[DFT-r2SCAN] Al2Ca4O11Si2 (C2, #5): volume = 10.8 Å³/atom
[DFT-r2SCAN] CaRuO3 (Cmcm): volume = 11.2 Å³/atom; vs lab value: CaRuO3 (Pnma): volume = 11.29 Å³/atom (diffraction)
[r²SCAN+rVV10] Cd3Mg2Se5 (I-4m2, #119): volume = 27.4 Å³/atom
[r²SCAN+U] CrNbO4 (chromium orthoniobate) (C2/m, #12): volume = 12.5 Å³/atom
[r²SCAN+U] Mg2O8Ta2V (C2/c, #15): volume = 11.2 Å³/atom
[r²SCAN+rVV10] CdCl6Pt (P-31c, #163): volume = 24.8 Å³/atom
[DFT-r2SCAN] Y3RuO7 (Amm2): volume = 12.8 Å³/atom
[DFT-r2SCAN] C2Ta3 (R-3m, #166): volume = 12.7 Å³/atom
[DFT-r2SCAN] CrGeRu2 (Fm-3m, #225): volume = 13.3 Å³/atom
[DFT-r2SCAN] Pr2O2Te (praseodymium oxytelluride) (I4/mmm, #139): volume = 21.9 Å³/atom; vs lab value: volume = 21.16 Å³/atom (diffraction)
[DFT-r2SCAN] pyrite-type ruthenium disulphide: volume = 14.9 Å³/atom; vs lab value: volume = 14.72 Å³/atom (diffraction)
[DFT-r2SCAN] LiInS2 (Pna21): volume = 22.9 Å³/atom; vs lab value: volume = 22.43 Å³/atom (diffraction)
[r²SCAN+U] FeOF (iron(III) oxyfluoride) (Pmn21, #31): volume = 11.1 Å³/atom
[DFT-r2SCAN] MoPt2 (Immm, #71): volume = 15.1 Å³/atom; vs lab value: volume = 15.06 Å³/atom (diffraction)
[DFT-r2SCAN] La2O7ScTa (Imma, #74): volume = 13.8 Å³/atom
[r²SCAN+rVV10] demicheleite-(Br) (bismuth sulfide bromide): volume = 27.4 Å³/atom; vs lab value: volume = 26.00 Å³/atom (diffraction)